Computed values

According to r2SCAN+U, MnCmTeO6 [C2/c] has an enthalpy of formation of -2.19 eV atom⁻¹.
At the r2SCAN+rVV10 level, Pb2GeCl6 [P21/c] shows an enthalpy of formation of -1.25 eV atom⁻¹.
According to r2SCAN+rVV10, Cu2IBr [I-42d] has an enthalpy of formation of -0.23 eV atom⁻¹.
At the DFT-r2SCAN level, cubic CsClO4 shows an enthalpy of formation of -0.74 eV atom⁻¹. Experimentally, CsClO4 (Pnma) has a formation enthalpy of -443 kJ/mol (at 298 K).